formula; symmetry; functional; total magnetic moment per atom [μ_B/atom]; expt.
Pd2IrSiTe2; No. 62; r2SCAN; 0.00; -
ilmenite-type zinc metagermanate; No. 148; r²SCAN+rVV10; 0.00; -
KPtVO4; C2/m; r²SCAN+rVV10; 0.00; -
PbAu2O4; No. 88; r2SCAN; 0.00; -
BaLa2Ru2Ge2O; No. 129; r2SCAN; 0.00; -
ordered Na0.4Li1.6O; No. 129; r2SCAN; 0.00; -
CsGaC9Te2; No. 12; r²SCAN+rVV10; 0.00; -
Cr2B9P13; Amm2; r2SCAN; 0.00; -
CsZr4N5; No. 166; r²SCAN+rVV10; 0.00; -
Zn4Fe2O7; No. 12; r²SCAN+U; 0.00; -
Y2Sc3Si4; No. 62; LDA; 0.00; -
TiN (titanium nitride); No. 194; r2SCAN; 0.00; -
brookite (titanium dioxide); -; r2SCAN; 0.00; -
MnAlSi; No. 15; r2SCAN; 0.00; -
MnCoB2; No. 2; r2SCAN; 0.00; Co0.5Mn0.5B (alloy, Pnma): saturation moment per atom 0.4245 μB (VSM)
CsMoTcO7; No. 58; r²SCAN+U+rVV10; 0.00; -
YSc2AlO6; No. 36; r2SCAN; 0.00; -
CsTa4Te8; No. 187; r²SCAN+rVV10; 0.00; -
TiNb2S6; P3m1; r²SCAN+rVV10; 0.00; -
Ag3VS4; No. 31; r²SCAN+rVV10; 0.00; -
Na2SrBr4; No. 55; r2SCAN; 0.00; -
Ti2TaRe2Au2; I4/mmm; r2SCAN; 0.00; -
La2O2(O2); No. 12; PBEsol; 0.00; -
Sr3GeS; No. 62; r2SCAN; 0.00; -